Calculated properties

formula, symmetry, theory, remark, volume [Å³/atom], measured
cubic AlP, -, "PET-MAD (a learned potential that was trained on r2SCAN), at its own relaxed structure and not DFT's", -, 20.5, -
Pb4FeSb6S14, P21/c, HSE06+D3, D3 may have made this false, 22.9, volume = 24.14 Å³/atom (diffraction)
Nd3Te4, I-43d, r2SCAN+D4, -, 30.8, volume = 29.95 Å³/atom (diffraction)
NH6AsO4, I-42d, GGA-PBE, -, 10.0, volume = 9.53 Å³/atom (diffraction)
Cr2CoO4 spinel, -, revPBE+D3, D3 may have made this false, 10.2, volume = 10.34 Å³/atom (diffraction)
L21 InMnCu2, -, AM05, -, 14.1, volume = 15.02 Å³/atom (diffraction)
Lu2O3, "Ia-3, No. 206", MS2, -, 13.9, volume = 14.04 Å³/atom (diffraction)
spinel Sc2CdS4, -, revPBE, -, 23.2, -
β-UO3, -, SCAN, it relaxed far from the starting structure, 15.1, UO3 (Pm-3m): volume = 18.06 Å³/atom (diffraction)
spinel MnCr2S4, Fd-3m, r2SCAN0, -, 18.7, volume = 18.45 Å³/atom (diffraction)
Heusler GaNbNi2, -, optB88-vdW, -, 13.4, -
VRu2Ge, "Fm-3m, No. 225", "MACE-MPA-0 (a learned potential that was trained on PBE), at its own relaxed structure and not DFT's", -, 13.7, -